According to HSE, NbO$_{2}$I [Pnma, #62] has a computed energy band gap of 1.7 eV.

At the r²SCAN+rVV10 level, VPbO$_{3}$Cl [P2$_{1}$/c, #14] shows a computed energy band gap of 2.0 eV. Experimentally, VPbO3Cl (Pnma) has a band gap of 2.25 eV (powder, diffuse reflectance).

At the VASP (PBEsol) level, CuAlS$_{2}$ (dopant: N, doping density: 10^18/cm³, growth: 950 °C at anion share 1 and Cu share 0.75) shows a μ − μ$_{sat}$ of 0.633 eV.

According to r²SCAN+rVV10, the (0001) surface of LiTh4Sb2Te3 [P-3m1] has a specific surface energy of 0.4 J/m^2.

According to VASP (tuned hybrid, single points), a hole in corundum-structured Al$_{2}$O$_{3}$ under strains of −1% and −1% has an energy lowering from the delocalized to the self-trapped state of 0.712 eV, an activation energy for hopping of 0.282 eV and an optical trap energy of 2.68 eV.

According to r²SCAN, MgK$_{6}$O$_{4}$ [P6$_{3}$mc, #186] has a ΔH$_{f}$ of -1.5 eV/atom.

According to r²SCAN+rVV10, Cs2CaI4 [I4/mmm] has an atomic volume of 50 Å^3/atom.

At the DFT code (r²SCAN) level, GaSb grown in a hydrogen ambient (10^−1 bar, 400 °C, anion share 0.8) with Zn at a doping level of 10^19.51 cm⁻³ and given a post-growth anneal at 400 °C shows a log10 of the free hole concentration p in cm⁻³ of 19.51, an acceptor level measured from the valence-band edge of 0.0106 eV, a log₁₀(solubility/cm⁻³) of 20.63 and a μ − μ$_{sat}$ of -0.566 eV.